First-principles data

* ordered WGe0.25Si1.75 [Pmm2]: SevenNet-l3i5 (machine-learned potential) (remark: without LO-TO splitting) highest optical phonon frequency at Γ 469 cm-1
* AgAlTe2 [R-3m]: PBEsol (remark: without LO-TO splitting) highest optical phonon frequency at Γ 269 cm-1
* TlNiF6 [R-3]: PBEsol average DOS within approximately ±0.2 eV of the Fermi level 0.368 states/eV per atom, degree of spin polarisation around E_F 99.97 %, largest atomic spin magnetic moment 0.758 μB
* Pb6SeSTe4 [C2/m]: HISS computed VBM–CBM gap 1.11 eV
* ScZn2Ga [P4/mmm]: PET-OMat-S (machine-learned potential) bulk modulus 75 GPa
* Y4Se5S [P-1]: PBEsol bulk modulus 48 GPa
* RbYS2 [P63/mmc]: HSE06 average volume per atom 27.3 Å³/atom [observed: RbYS2 (R-3m): volume 26.95 Å³/atom (302 K, diffraction)]
* SrPt2Cd3 [P6/mmm]: SevenNet-l3i5 (machine-learned potential) formation energy from the elements -0.48 eV/atom
* Ca4CdTe5 [I4/mmm]: r2SCAN average volume per atom 31.7 Å³/atom
* In4GaP3Sb2 [R3m], -0.8% isotropic strain within the (11-20) plane: PET-OMAD-S (machine-learned potential) (remark: without LO-TO splitting) highest optical phonon frequency at Γ 320 cm-1
* CaHgNi4 [F-43m]: PBEsol bulk modulus 136 GPa
* PtAu [P4/nmm]: HSE06 (remark: doubtful: it includes the strain energy of another functional's geometry) formation energy from the elements 0.02 eV/atom